Calculated properties

Crystal & Space group & System & expt. & Theory & Remark & Result \\
\hline
wurtzite GaN & P63mc & - & static permittivity = 9 (hexagonal, 298 K) & PBE & - & static ε$_{r}$ 10.9 \\
tetragonal LuVS$_{4}$ & I4$_{1}$/amd & - & - & PET-OMat-S+D3(BJ) (machine-learned potential) & - & cell volume per atom 22.5 Å³ per atom \\
SrPbCrNbO6 & F-43m & -0.75% biaxial strain in the (001) plane & - & PBE & - & total magnetic moment per atom 0.30 Bohr magnetons per atom \\
Ti2SbAsTe5 & P3m1 & - & - & LAK & doubtful: it includes the strain energy of another functional's geometry & enthalpy of formation -0.07 eV/atom \\
rock-salt NaF & Fm-3m & - & shear modulus = 31.4 GPa, Young's modulus = 76 GPa, C11 = 97 GPa (295 K), C12 = 23.8 GPa (cubic, single crystal), C44 = 28.1 GPa (cubic, single crystal, 298 K) & LDA & - & G$_{Hill}$ 37.08 GPa; polycrystalline Young's modulus (Hill) 92.63 GPa; elastic stiffness constant C$_{11}$ 135.1 GPa; elastic stiffness constant C$_{12}$ 24.76 GPa; elastic stiffness constant C$_{44}$ 28.29 GPa \\
orthorhombic CuMnF$_{4}$ & Cmmm & - & - & r2SCAN & - & total magnetic moment per atom 0.67 Bohr magnetons per atom \\
LiMgGa2Ge2 & P3m1 & - & - & MACE-MPA-0 (machine-learned potential) & without LO-TO splitting & top zone-centre optical mode 208 1/cm \\
tetragonal NiSi$_{2}$ & I4/mcm & +0.8% biaxial strain in the (001) plane & - & LDA & - & electronic DOS in a window of about ±0.2 eV centered on the Fermi energy 0.321 states/eV per atom; strain energy 1.951 meV/atom; mean in-plane stress σ$_{∥}$ (positive = tensile) 3.098 GPa \\
MoSTe & - & 2D form & - & HSE06@PBE & - & computed lowest direct band-gap energy E$_{dir}$ 1.859 eV \\
monoclinic Pb$_{6}$C$_{5}$ & C2/m & on the lattice of Sn6C5 & - & PBE & - & electronic DOS in a window of about ±0.4 eV centered on the Fermi energy 0.329 states/eV per atom \\
hexagonal VSiC$_{2}$ & P6$_{3}$mc & on the lattice of TaSiC2 & - & PBE & - & electronic DOS in a window of about ±0.2 eV centered on the Fermi energy 0.589 states/eV per atom \\
orthorhombic ordered Al$_{0.5}$Ga$_{0.5}$P & Ima2 & - & - & r2SCAN & doubtful: it includes the strain energy of another functional's geometry & enthalpy of formation -0.63 eV/atom \\
Zr3GeO8 & Cmmm & - & - & LDA (VWN) & - & CBM effective mass 0.67 m₀ \\
tetragonal CuSnO$_{2}$ & P4mm & - & - & rVV10 & - & lattice parameter along the a axis 3.865 Å; crystallographic density D$_{x}$ 5.506 g cm⁻³; average nearest-neighbour interatomic distance 2.046 Å \\
rhombohedral LaTaP$_{2}$Cl$_{2}$ & R$\bar{3}$m & - & - & PET-OMat-S (machine-learned potential) & - & enthalpy of formation -0.75 eV/atom \\
cubic WO$_{3}$ & Pm$\bar{3}$m & +1.5% biaxial strain in the (001) plane & unstrained WO3 (P21/c): volume = 13.22 Å³/atom (diffraction) & PBE & - & cell volume per atom 14.4 Å³ per atom \\